{"formula": "Cd2SrGe2", "sg": "I4/mmm, #139", "xc": "r²SCAN", "E_form [eV/atom]": -0.4}
{"formula": "As4Se4IBr3", "sg": "Cm, #8", "xc": "LDA", "reciprocal of the direction-averaged inverse hole effective mass [mₑ]": 1.158}
{"formula": "HfCuPd3Zn", "sg": "R3m", "xc": "r²SCAN", "E_form [eV/atom]": -0.4}
{"formula": "ZnSiN2", "sg": "P3m1, #156", "xc": "r²SCAN", "lattice parameter a [Å]": 3.044, "length of lattice vector c [Å]": 5.221, "ρ_calc [g/cm3]": 4.814, "⟨dNN⟩ [Å]": 1.776, "shortest center-to-vertex distance in the Si coordination polyhedron [Å]": 1.644, "maximum first-shell bond length around silicon [Å]": 1.644}
{"formula": "L12 Pt3Zr", "xc": "PBEsol", "remark": "without LO-TO splitting", "highest optical phonon frequency at Γ [cm⁻¹]": 178}
{"formula": "FeNaS3", "sg": "R-3, #148", "xc": "PBEsol+DMFT", "largest long-lived d-shell local moment in the paramagnetic state [μ_B]": 0.394, "largest unscreened (instantaneous) d-shell local moment [μ_B]": 1.758}
{"formula": "SnInSrH", "sg": "P3m1, #156", "xc": "PBEsol", "elastic modulus C13 [GPa]": 20.10, "elastic modulus C33 [GPa]": 46.01, "elastic modulus C44 [GPa]": 28.58, "Poisson's ratio νH in the Hill approximation": 0.220, "longitudinal acoustic velocity (polycrystalline average) [km s⁻¹]": 3.683, "speed of sound (shear waves, polycrystal) [km s⁻¹]": 2.206}
{"formula": "CrB4", "sg": "Pnnm", "xc": "SOGGA", "E_form [eV/atom]": -0.4}
{"formula": "NiRuY4", "sg": "I422, #97", "xc": "HSE03", "cell volume per atom [Å³/atom]": 24}
{"formula": "β-Ga2O3", "sg": "C2/m, #12", "expt.": "highest zone-centre phonon 767.3 cm⁻¹ (beta, monoclinic, 293 K, polarized micro-Raman)", "xc": "r²SCAN", "remark": "without LO-TO splitting", "highest optical phonon frequency at Γ [cm⁻¹]": 761}
{"formula": "PdNiTi4", "sg": "P4/mmm, #123", "xc": "HSE03", "electronic density of states near the Fermi level (within about 0.4 eV) [states/eV per atom]": 0.616}
{"formula": "Ga2SiSe", "sg": "I-42d", "xc": "HSE06", "theoretical bandgap energy [eV]": 1.8}
{"formula": "ZrSn2S5Se", "sg": "P3m1", "case": "-0.8% biaxial strain in the (0001) plane", "xc": "PET-OMat-S+D3(BJ) (machine-learned potential)", "cell volume per atom [Å³/atom]": 23}
{"formula": "VNb4N5", "sg": "Amm2, #38", "xc": "MACE-MPA-0 (machine-learned potential)", "E_form [eV/atom]": -1.0}
{"formula": "AgCaSrP", "sg": "F-43m, #216", "xc": "mTASK", "reciprocal of the direction-averaged inverse hole effective mass [mₑ]": 0.129}
{"formula": "ScGe2", "sg": "Cmcm", "case": "+1.2% uniaxial strain along [001]", "xc": "PET-OMAD-S (machine-learned potential)", "total energy per atom referenced to zero strain [meV per atom]": 0.932, "longitudinal stress in uniaxial tension (+) or compression (−) [GPa]": 1.443}
{"formula": "MoCrTa4Ti4", "sg": "P-1, #2", "xc": "PET-MAD-S 1.6 (machine-learned potential)", "frequency of the lowest Γ-point optical mode (negative values denote imaginary frequencies) [cm⁻¹]": 82.55}
{"formula": "Sn3S3Se2Te", "sg": "R3, #146", "xc": "PET-OMAD-S+D3(BJ) (machine-learned potential)", "remark": "doubtful: it relaxed to a cell whose proportions differ from the given one's by over 8%", "cell volume per atom [Å³/atom]": 23}
{"formula": "Mg2SSe", "sg": "R-3m, #166", "xc": "r²SCAN", "remark": "without LO-TO splitting", "highest optical phonon frequency at Γ [cm⁻¹]": 351}
{"formula": "TlNa2PSe4", "sg": "I-42m, #121", "case": "pressurized to 6 GPa", "xc": "PBEsol", "frequency of the lowest Γ-point optical mode (negative values denote imaginary frequencies) [cm⁻¹]": -58.29, "orientationally averaged electronic relative permittivity εr,∞": 8.208, "polarization-averaged long-wavelength refractive index": 2.865, "refractive index difference ne − no": 0.246}
{"formula": "AsOBr", "sg": "P4/nmm, #129", "xc": "rev-vdW-DF2", "remark": "without LO-TO splitting", "highest optical phonon frequency at Γ [cm⁻¹]": 484}
{"formula": "Zn2Cd2Mg2Te5Se", "sg": "C2, #5", "xc": "HSE06", "E_form [eV/atom]": -0.8}
{"formula": "PtMo2Ta", "sg": "Ama2, #40", "xc": "PBEsol", "average bond length from Ta to its 14 closest atoms [Å]": 2.921}
{"formula": "D03 LaMg3", "xc": "r²SCAN", "λ": 0.285, "electronic MFP λe (T = 300 K) [nm]": 9.091}